First-principles data

[r2SCAN] InMoO3 [P-1]: theoretical band gap = 0.9 eV
[r²SCANh] Dy₃SbO₃ [No. 12] (remark: 4f levels left out): theoretical band gap = 1.1 eV
[HSE06] Li₂B₃O₄N [No. 6]: theoretical band gap = 7.8 eV
[GW (G0W0@r²SCAN)] Ba(VO)₂F₈·H₂O [No. 43], start: r²SCAN: theoretical band gap = 7.6 eV
[r²SCANh] KNaMo₂O₆ [No. 123]: theoretical band gap = 0.0 eV
[HSE06] KVO3 [Pbcm]: theoretical band gap = 4.7 eV; vs lab value: band gap = 3.1 eV (powder, 295 K, diffuse reflectance)
[r²SCAN+U] Sr₃VO₅ [No. 140]: theoretical band gap = 0.2 eV
[r2SCAN] Sc₂CS [No. 166]: theoretical band gap = 0.0 eV
[r2SCAN] SrRuO3 [Pnma]: theoretical band gap = 0.0 eV; vs lab value: band gap = 0 eV (a metal, no gap)
[r2SCAN] In₂O [No. 142]: theoretical band gap = 0.0 eV
[HSE06] MgB4O7 [Ama2]: theoretical band gap = 9.2 eV
[r2SCAN] Hf₃V₂O₈ [No. 13]: theoretical band gap = 1.5 eV
[HSE06] Cs₄CuGaTe₄ [No. 23]: theoretical band gap = 2.4 eV
[HSE06] Sc₃Ga₅O₁₂ [No. 230]: theoretical band gap = 5.5 eV
[r2SCAN] Ir₂Zn₃Sn₅ [No. 143]: theoretical band gap = 0.0 eV
[r2SCAN] CaPd₄Ga₃ [No. 194]: theoretical band gap = 0.0 eV